DFT results

Q: What does AM05 give for tetragonal manganese distannide (space group I4/mcm) (spins parallel)?
A: The V/N is 18.6 A^3/atom.
In the lab, MnSn2 (I4/mcm) shows a volume of 19.94 Å³/atom (157 K, diffraction).